{"formula": "trigonal Zn3Hg2MgTe6", "sg": "P3m1", "xc": "DFT-PBEsol", "Θ_D (elastic) [K]": 173.9}
{"formula": "Li2BaSiO4", "sg": "I-42m", "xc": "DFT-r2SCAN", "lowest optical-branch frequency at the BZ center (negative for an imaginary mode) [1/cm]": 128.4, "mean high-frequency relative permittivity": 2.996, "orientationally averaged refractive index in the long-wavelength limit": 1.731, "Δn (n_e − n_o)": 0.019}
{"formula": "monoclinic Co6VTiSc4", "sg": "C2/m", "xc": "DFT-PBEsol", "mean atomic volume [Å³ per atom]": 13.8}
{"formula": "triclinic Hf3Se3S2Te", "sg": "P1", "xc": "r2SCAN+rVV10", "remark": "doubtful: it includes the strain energy of another functional's geometry", "E_form [eV/atom]": -1.56}
{"formula": "RbY2TlS4", "sg": "P-6m2", "xc": "DFT-PBEsol", "orientationally averaged refractive index in the long-wavelength limit": 2.473, "Δn (n_e − n_o)": -0.135}
{"formula": "hexagonal CuZrGe", "sg": "P63/mmc", "xc": "DFT-HSE06", "theoretical VBM–CBM gap [eV]": 0.00}
{"formula": "hexagonal GaZr4N2S", "sg": "P-6m2", "xc": "DFT-HSE06", "theoretical VBM–CBM gap [eV]": 0.00}
{"formula": "orthorhombic FeB2", "sg": "Pmmn", "xc": "DFT-PBEsol", "mean atomic volume [Å³ per atom]": 7.5, "experiment": "FeB2 (P6/mmm): volume 8.12 Å³/atom (diffraction)"}
{"formula": "Zr4PdAg", "sg": "I422", "xc": "RPA@r2SCAN", "E_form [eV/atom]": -0.21}
{"formula": "β-GaSe", "sg": "P63/mmc", "case": "+2% biaxial strain in the (10-10) plane", "xc": "rVV10", "lowest optical-branch frequency at the BZ center (negative for an imaginary mode) [1/cm]": 12.88}
{"formula": "orthorhombic Li4Cs2PSb", "sg": "Pmm2", "xc": "DFT-HSE06", "remark": "without LO-TO splitting", "highest phonon wavenumber at q = 0 (without LO–TO splitting) [1/cm]": 456}
{"formula": "monoclinic Ba2N2F", "sg": "C2/c", "xc": "PET-MAD-S 1.6 (machine-learned potential)", "remark": "without LO-TO splitting", "highest phonon wavenumber at q = 0 (without LO–TO splitting) [1/cm]": 1311}